Nb1 Pt2 S1 Se5 (space group P3m1) / LDA / density of states N(E) averaged over approximately EF ± 0.2 eV 0.310 states/eV per atom
tantalum carbide (space group P6̄2m), -3% biaxial strain parallel to (101̄0) / r2SCAN / mean atomic volume 11.9 Å³ per atom [experimental value: unstrained TaC (Fm-3m): volume = 11.04 Å³/atom (diffraction)]
Cu1 F1 S1 Sr1 (space group P4/nmm) / GW (G₀W₀@r2SCAN) / calculated Eg (direct) 2.768 eV [experimental value: band gap = 3.1 eV]
Hf3 Mn4 Ta1 (space group P4/mmm) / AM05 / density of states N(E) averaged over approximately EF ± 0.2 eV 1.030 states/eV per atom
HfZrO4 (space group I41/a) / PBEsol / static dielectric constant ε0 55.8 [experimental value: Hf0.5Zr0.5O2 (alloy, mixed orthorhombic/tetragonal): static permittivity = 36 (298 K, 10 nm ALD film, oxygen-rich (10 s ozone dose), 1 kHz, zero bias, small-signal capacitance)]
Cs3 Se3 Ta1 Te1 (space group Cmc2₁) / PBEsol / electron effective mass m* 0.96 mₑ
Co2 Cr1 N1 Pd1 (space group P4/mmm) / r2SCAN / density of states N(E) averaged over approximately EF ± 0.2 eV 0.743 states/eV per atom / spin polarization near EF -14.80 % / largest local spin magnetic moment μ_spin 2.774 μB
Ga2 Gd9 Zn1 (space group Cmmm) / r2SCAN / mean atomic volume 28.8 Å³ per atom
Al4BN4As (space group R3m), at 1 GPa / r2SCAN / lattice constant a 2.950 angstrom / c-axis lattice parameter 46.33 angstrom / density 3.562 g/cm³ / average nearest-neighbor distance 1.838 angstrom / mean radius of the first coordination shell around the aluminum site 1.846 angstrom
Sn3Ge3STe5 (space group Cm) / PET-OMAD-S (machine-learned potential) (remark: without LO-TO splitting) / highest phonon wavenumber at q = 0 (without LO–TO splitting) 191 1/cm
As1 Br1 Po1 (space group P3m1) / rev-vdW-DF2 (remark: doubtful: the gap is so narrow that the bands may be inverted) / mh* (harmonic average over directions) 0.157 mₑ
Au4Ga3Sb3 (space group P3m1) / HSE06 / ΔEf -0.09 eV atom⁻¹